First-principles data

Q: What does GFN1-xTB (tight binding) give for GeSi5 (Pm) (+1.2% shear strain between [010] and [001])?
A: The calculated direct gap E_g,dir is 0.414 eV.

Q: What does DFT-PBEsol give for ordered In0.5Ga0.5Sb (P3m1) (-1.2% biaxial strain in the (10-10) plane)?
A: The V/N is 31.1 A^3/atom.

Q: What does PW91 give for cubic BZO (Pm-3m) (remark: doubtful)?
A: The reciprocal of the direction-averaged inverse hole effective mass is 1.291 m_0.

Task: estimate the DFT (LDA) result for Al3Pt2 (P-3m1) (at 12 GPa).
Answer: electronic density of states near the Fermi level (within about 0.2 eV) 0.168 states/eV per atom

Task: estimate the LAK result for AuCoSn2 (R3) (remark: doubtful: it includes the strain energy of another functional's geometry).
Answer: enthalpy of formation 0.21 eV/atom

Task: estimate the DFT (r2SCAN) result for tin antimonide (P6/mmm).
Answer: V/N 28.2 A^3/atom
Experiment gives SnSb (Fm-3m) a volume of 28.79 Å³/atom (diffraction).

Q: What does LAK give for NbO5W (Amm2) (remark: doubtful: it includes the strain energy of another functional's geometry)?
A: The enthalpy of formation is -2.61 eV/atom.

Q: What does DFT (r2SCAN) give for Al5GaN5P (P3m1) (remark: doubtful: it includes the strain energy of another functional's geometry)?
A: The enthalpy of formation is -1.18 eV/atom.